{"formula": "AlGa3Sb4", "sg": "C222_1", "xc": "HSE06 hybrid DFT", "theoretical largest gap near E_F [eV]": 1.016, "theoretical HOMO-LUMO energy gap ΔE_HL [eV]": 1.016}
{"formula": "zircon-type O4ScV", "case": "La_V defect, 25% La-doped", "measured": "undoped O4ScV (I41/amd): optical gap 3.49 eV (77 K, lowest band of the luminescence excitation spectrum)", "xc": "HSE06 hybrid DFT", "theoretical largest gap near E_F [eV]": 2.769, "theoretical HOMO-LUMO energy gap ΔE_HL [eV]": 2.769, "net spin magnetic moment per cell [μB]": 2, "maximum local spin moment [μB]": 0.738}
{"formula": "As2Ba3P", "sg": "P-62m", "case": "H_i^0 defect, supercell size: 36 atoms", "xc": "HSE06 hybrid DFT", "theoretical largest gap near E_F [eV]": 0.858, "theoretical HOMO-LUMO energy gap ΔE_HL [eV]": 0.000}
{"formula": "MoO6Sn2", "sg": "P4_2/mnm", "case": "S_O defect (site 1 of 2), 1 out of 24", "xc": "HSE06 hybrid DFT", "theoretical largest gap near E_F [eV]": 1.366, "theoretical HOMO-LUMO energy gap ΔE_HL [eV]": 1.366, "net spin magnetic moment per cell [μB]": 8, "maximum local spin moment [μB]": 1.300}